compound; symmetry; system; experimental value; theory; remark; result
double perovskite Ba2CoMoO6; -; -; -; r2SCAN+rVV10; -; net magnetic moment μ 0.30 μB per atom
CdHgTe2; P3m1; -; -; Stillinger-Weber (force field); without LO-TO splitting; maximum zone-center phonon frequency (no LO-TO splitting) 198 1/cm
cadmium bromide; -; 2D slab; -; r2SCAN meta-GGA; -; "average nearest-neighbor distance 2.798 angstrom; thickness between the outermost atoms 3.129 angstrom; lattice parameter a 4.018 angstrom; average of the 3 shortest interatomic distances from the Br site 2.798 angstrom"
ordered Ge0.75Si0.25O2; #148; -; -; HSE06@PBE; -; computed direct band gap 3.470 eV
Au2Ag3Cu3; #99; -; -; PET-MAD-S 1.6 (machine-learned potential); -; atomic volume 15.3 Å³ per atom
HfTiV2O8; #44; ε_biax = +1.6% in the (001) plane; -; DFT-LDA; -; computed band gap Eg 0.00 eV
InAlPSb; #25; uniaxial [001] strain of -1%; -; DFT (PBEsol); -; "strain energy Es 0.448 meV per atom; stress along the uniaxial loading direction (positive for tension) -0.519 GPa"
InAlO3; #160; ε_biax = -0.75% in the (10-10) plane; -; MACE-MPA-0 (machine-learned potential); -; "strain energy Es 1.103 meV per atom; direction-averaged in-plane stress σip (positive for tension) -2.131 GPa"
TiNb3Al2C2; #156; ε_biax = +1.2% in the (0001) plane; -; DFT (PBEsol); -; εzz (z normal to the (0001) plane) -0.875 %
zinc germanium nitride; #156; lattice fixed to that of ZnSiN2; unstrained ZnGeN2 (Pna21): highest zone-centre phonon = 785.9 cm⁻¹ (single crystal, polarized micro-Raman); DFT (PBEsol); without LO-TO splitting; maximum zone-center phonon frequency (no LO-TO splitting) 855 1/cm
cadmium fluoride; -; 2D slab, uniaxial ε = +1.6% along the shortest lattice translation; -; DFT (PBEsol); -; computed band gap Eg 3.77 eV
eta-AuSn4; #68; -; -; PBEsol+D3(BJ); -; electronic density of states near the Fermi level (within about 0.2 eV) 0.440 states/eV per atom
ordered Ge0.625Si0.375; #156; uniaxial ε_[1-100] = +1.6%, ε⊥ = 0; -; Tersoff (force field); -; "strain energy Es 2.777 meV per atom; stress along the uniaxial loading direction (positive for tension) 2.554 GPa"
copper aluminum oxide; #123; -; -; PBE+D3(BJ); -; wavenumber of the lowest-lying optical phonon at the Brillouin zone centre (negative if imaginary) -337.2 1/cm
cubic perovskite cesium lead bromide; -; ε_biax = +1% in the (111) plane; -; PET-OMat-S (machine-learned potential); -; "strain energy Es 0.490 meV per atom; direction-averaged in-plane stress σip (positive for tension) 0.184 GPa"
ordered SrSe0.25S0.75; #221; -; -; PBE+SOC; -; computed direct band gap 2.264 eV
La2Ti2O7; Cmc21; -; La2Ti2O7 (P21): volume = 12.65 Å³/atom (diffraction); r2SCAN meta-GGA; -; atomic volume 12.7 Å³ per atom
MoNi; #123; -; -; WC; doubtful: it includes the strain energy of another functional's geometry; formation energy per atom -0.01 eV atom⁻¹
2H-silver; -; uniaxial [0001] strain of +1%; unstrained Ag (P63/mmc): volume = 17.81 Å³/atom (diffraction); PET-OMAD-S (machine-learned potential); -; atomic volume 16.7 Å³ per atom
BaCuP; #194; uniaxial [0001] strain of -0.5%; -; DFT (PBE); -; electronic density of states near the Fermi level (within about 0.2 eV) 0.190 states/eV per atom
MoSnS4; C2/m; -; -; rev-vdW-DF2; -; average of the 6 shortest interatomic distances from the Mo site 2.433 angstrom
KV6Au4; #70; -; -; DFT (PBE); -; "lattice parameter a 7.859 angstrom; lattice constant b 9.712 angstrom; lattice parameter c 21.62 angstrom"
Ga2BAs3; #156; P = 1.5 GPa; -; r2SCAN meta-GGA; -; atomic volume 19.4 Å³ per atom
ZrNi2; Fd-3m; -; volume = 13.84 Å³/atom (diffraction); EAM (force field); -; atomic volume 13.4 Å³ per atom